Simulation summary

At the WC level, NiZnGa (space group P42/mmc) shows an atomic volume of 14.7 A^3/atom.

At the PBEsol level, Rb$_{2}$HfF$_{4}$Br$_{2}$ (space group C2/m) shows an atomic volume of 24.6 A^3/atom.

At the HSE06 level, hcp metallic silver shows an atomic volume of 17.7 A^3/atom. As measured, it has a volume of 17.81 Å³/atom (diffraction).

At the r2SCAN level, Eu$_{2}$Li$_{2}$Te$_{2}$HF (space group P-4m2) (1/1 superlattice) shows an atomic volume of 21.3 A^3/atom.

At the r2SCAN level, USTe (space group P4/nmm) shows an atomic volume of 25.6 A^3/atom.

At the PBEsol level, ScAgCuIn (space group F-43m) shows an atomic volume of 17.3 A^3/atom.

According to PBEsol, ordered MnCoSi$_{0.5}$Ge$_{0.5}$ (space group P-3m1) (2/2 superlattice) has an atomic volume of 11.3 A^3/atom.

At the r2SCAN level, ScInN2 (space group P-421m) (2 + 2 superlattice) shows an atomic volume of 15.7 A^3/atom.

According to HSE12s, Pd$_{2}$AgZn (space group P4/mmm) has an atomic volume of 15.3 A^3/atom.

At the HSE06 level, MoWB (space group P4/mbm) (1/1 superlattice) shows an atomic volume of 12.1 A^3/atom.

At the r2SCAN+D3(BJ)+SOC level, 1T-PdSe2 (space group P-3m1) shows an atomic volume of 19.8 A^3/atom. In experiments on PdSe2 (Pbca), the volume is 21.20 Å³/atom (diffraction).

According to HSE06, HfFeZn$_{4}$ (space group F-43m) has an atomic volume of 14.2 A^3/atom.